Q: What does HSE06 hybrid DFT give for Mg3Y2Hf (P4/mmm) (remark: without LO-TO splitting)?
A: The highest optical phonon frequency at Γ is 248 1/cm.

Task: estimate the DFT (PBEsol) result for ScCu4Cd (F-43m) (+2.4% biaxial strain in the (110) plane) (remark: without LO-TO splitting).
Answer: highest optical phonon frequency at Γ 299 1/cm

Q: What does MACE-MPA-0 (machine-learned potential) give for Mg2Zn3Te5 (I-4m2, No. 119) (remark: without LO-TO splitting)?
A: The highest optical phonon frequency at Γ is 266 1/cm.

Q: What does DFT (PBEsol) give for InAl4P4Sb (R3m, No. 160) (-1.5% [11-20] uniaxial strain) (remark: without LO-TO splitting)?
A: The highest optical phonon frequency at Γ is 446 1/cm.

Q: What does r²SCAN+D3(BJ) give for CsLiZnSe2 (I-4m2, No. 119) (remark: without LO-TO splitting)?
A: The highest optical phonon frequency at Γ is 378 1/cm.

Q: What does DFT (PBEsol) give for LuVS4 (C2/c) (remark: without LO-TO splitting)?
A: The highest optical phonon frequency at Γ is 426 1/cm.

Task: estimate the MACE-MPA-0 (machine-learned potential) result for NbPd2Sn (Fm-3m) (remark: without LO-TO splitting).
Answer: highest optical phonon frequency at Γ 160 1/cm

In experiments on unstrained SrO2 (I4/mmm), the highest zone-centre phonon is 865 cm⁻¹ (powder, Raman).
Q: What does r²SCAN+D3(BJ) give for strontium dioxide (SrO2) (Cmcm, No. 63) (+2% equibiaxial strain in (001)) (remark: without LO-TO splitting)?
A: The highest optical phonon frequency at Γ is 871 1/cm.

Q: What does DFT (PBEsol) give for trinickel silicide (Ni3Si) (Pm-3m, No. 221) (sheared by +6.75% between the [110] and [001] axes) (remark: without LO-TO splitting)?
A: The highest optical phonon frequency at Γ is 359 1/cm.

Experiment gives AgReO4 (I41/a) a highest zone-centre phonon of 943 cm⁻¹ (powder, Raman).
Task: estimate the MACE-MPA-0 (machine-learned potential) result for silver(I) perrhenate (AgReO4) (I-4, No. 82) (remark: without LO-TO splitting).
Answer: highest optical phonon frequency at Γ 916 1/cm

Q: What does PET-OMat-S (machine-learned potential) give for Cd5PbSe4Te2 (P3m1) (remark: without LO-TO splitting)?
A: The highest optical phonon frequency at Γ is 176 1/cm.

Task: estimate the DFT (PBEsol) result for PtCuGa (P6_3/mmc, No. 194) (remark: without LO-TO splitting).
Answer: highest optical phonon frequency at Γ 245 1/cm

Q: What does HSE06 hybrid DFT give for InVSe2 (P-6m2) (remark: without LO-TO splitting)?
A: The highest optical phonon frequency at Γ is 400 1/cm.

Task: estimate the r²SCAN+rVV10 result for SnB2O3Cl2 (P31m) (remark: without LO-TO splitting).
Answer: highest optical phonon frequency at Γ 960 1/cm

Q: What does DFT (PBEsol) give for In3Al2N3As2 (R3m, No. 160) (remark: without LO-TO splitting)?
A: The highest optical phonon frequency at Γ is 643 1/cm.

Task: estimate the optB88-vdW result for Hg4Se3Te (Cm, No. 8) (remark: without LO-TO splitting).
Answer: highest optical phonon frequency at Γ 161 1/cm

Q: What does SevenNet-l3i5 (machine-learned potential) give for BeGaB (F-43m) (remark: without LO-TO splitting)?
A: The highest optical phonon frequency at Γ is 471 1/cm.

Q: What does PET-OMAD-S (machine-learned potential) give for ScTiN (P3m1) (remark: without LO-TO splitting)?
A: The highest optical phonon frequency at Γ is 559 1/cm.

Task: estimate the HSE06 hybrid DFT result for W3Rh (Fm-3m) (remark: without LO-TO splitting).
Answer: highest optical phonon frequency at Γ 186 1/cm

Q: What does EAM (force field) give for Ti2WNi (Fm-3m, No. 225) (remark: without LO-TO splitting)?
A: The highest optical phonon frequency at Γ is 247 1/cm.

Q: What does r²SCAN+D3(BJ) give for HfZrTiSe6 (P3m1) (on the lattice of HfZrTiS6) (remark: without LO-TO splitting)?
A: The highest optical phonon frequency at Γ is 315 1/cm.

Q: What does PET-OMat-S (machine-learned potential) give for ScTi3N4 (Cmmm) (remark: without LO-TO splitting)?
A: The highest optical phonon frequency at Γ is 640 1/cm.

Task: estimate the DFT (PBEsol) result for AgIn2Ga (Cm) (remark: without LO-TO splitting).
Answer: highest optical phonon frequency at Γ 173 1/cm

Q: What does PET-OMat-S (machine-learned potential) give for TiTaWAl (P4mm) (remark: without LO-TO splitting)?
A: The highest optical phonon frequency at Γ is 296 1/cm.

Task: estimate the r2SCAN meta-GGA result for CuTl2PSe2 (I-4m2, No. 119) (remark: without LO-TO splitting).
Answer: highest optical phonon frequency at Γ 269 1/cm

Task: estimate the DFT (PBEsol) result for PtCuIn4 (I422, No. 97) (remark: without LO-TO splitting).
Answer: highest optical phonon frequency at Γ 197 1/cm

Q: What does r2SCAN meta-GGA give for In3B2NAs4 (R3m) (remark: without LO-TO splitting)?
A: The highest optical phonon frequency at Γ is 632 1/cm.

Q: What does r2SCAN meta-GGA give for GeSi6C7 (R3m, No. 160) (remark: without LO-TO splitting)?
A: The highest optical phonon frequency at Γ is 951 1/cm.

Q: What does PET-OMat-S (machine-learned potential) give for Mg2GaSi (Amm2, No. 38) (remark: without LO-TO splitting)?
A: The highest optical phonon frequency at Γ is 323 1/cm.

Q: What does rVV10 give for ZnP2 (P-3m1) (remark: without LO-TO splitting)?
A: The highest optical phonon frequency at Γ is 341 1/cm.

Task: estimate the r2SCAN meta-GGA result for AcScWO6 (P312, No. 149) (remark: without LO-TO splitting).
Answer: highest optical phonon frequency at Γ 799 1/cm

Q: What does PET-OMat-S (machine-learned potential) give for ScNbIn (I4mm, No. 107) (remark: without LO-TO splitting)?
A: The highest optical phonon frequency at Γ is 240 1/cm.